Computed values

| Formula | Symmetry | Case | Theory | Remark | Cell volume per atom [Å³/atom] | expt. |
|---|---|---|---|---|---|---|
| FeMn3La4Si4 | Pmm2, No. 25 | - | GGA-PBEsol | - | 19.6 | - |
| YbPd2Pb2 | I4/mmm | - | PET-OMat-S (machine-learned potential) | doubtful: it relaxed to a cell whose proportions differ from the given one's by over 8% | 24.4 | - |
| cobalt diarsenide | Pa-3, No. 205 | - | PET-OMat-S (machine-learned potential) | - | 15.8 | CoAs2 (P21/c): volume 15.42 Å³/atom (diffraction) |
| SnGe7 | P3m1 | - | SevenNet-0 (machine-learned potential) | - | 25.4 | - |
| ordered Ge0.25Si0.75 | P-4m2, No. 115 | +2% biaxial strain in the (100) plane | r²SCAN | - | 21.4 | - |
| Ga3B2Sb5 | R3m, No. 160 | - | GGA-PBEsol | - | 24.0 | - |
| NbZrSr2O6 | P4/mmm, No. 123 | - | DFT-LDA | - | 13.3 | - |
| Ti3Se2O4 | C2 | -1.5% biaxial strain in the (001) plane | GGA-PBE | - | 24.9 | - |